Simulation summary

We ran PBEsol+D3(BJ) on LaAgMgIn4 in P4/mmm and found that its volume is 23.5 Å³/atom.
When CuAgMnSbS4 in I-4 is calculated with rMS-RPBEl, the volume is 22.7 Å³/atom.
When LaTi2Ir3 in P4/mmm is calculated with SevenNet-l3i5 (machine-learned potential), the volume is 17.6 Å³/atom.
When LaRu2AsP in I4mm is calculated with rev-vdW-DF2, the volume is 18.4 Å³/atom.
We ran r2SCAN meta-GGA on Lu2InF7 in Cmmm and found that its volume is 16.3 Å³/atom.
We ran GGA-PBEsol on Nb3Rh in Pm-3n and found that its volume is 16.7 Å³/atom. Measurements on it find a volume of 16.73 Å³/atom (diffraction).
When iron diantimonide in I4/mcm is calculated with DFT-LDA, the volume is 19.2 Å³/atom. When FeSb2 (Pnnm) is measured, the volume is 20.32 Å³/atom (diffraction).
When ScSnSbTe4 in R3m (+2% uniaxial strain along [0001]) is calculated with SCAN+rVV10, the volume is 31.7 Å³/atom.
We ran GGA-PBEsol on Ba3SrI4Br4 in Pm and found that its volume is 34.8 Å³/atom.
We ran rev-vdW-DF2 on Cs2ZrBr5I in I4mm (+1.6% biaxial strain in the (100) plane) and found that its volume is 38.3 Å³/atom.
When Cu3O in P6322 is calculated with DFT-LDA, the volume is 10.6 Å³/atom.
When rubidium hexafluorotantalate in Fm-3m (+1% uniaxial strain along [001]) is calculated with PET-OMat-S (machine-learned potential), the volume is 27.0 Å³/atom.
We ran GGA-PBEsol on Cs2MgPbTe4 in I-42m and found that its volume is 38.2 Å³/atom.
We ran HSE06 hybrid DFT on β-MgAgSb in P4/nmm (+0.75% biaxial strain in the (100) plane) and found that its volume is 22.5 Å³/atom. In experiments on unstrained MgAgSb (I-4c2), the volume is 22.27 Å³/atom (diffraction).
We ran HSE06 hybrid DFT on In2BiS in R-3m (remark: doubtful: it relaxed to a cell whose proportions differ from the given one's by over 8%) and found that its volume is 26.3 Å³/atom.
When In5P2AsSb2 in R3m is calculated with MACE-MPA-0 (machine-learned potential), the volume is 30.8 Å³/atom.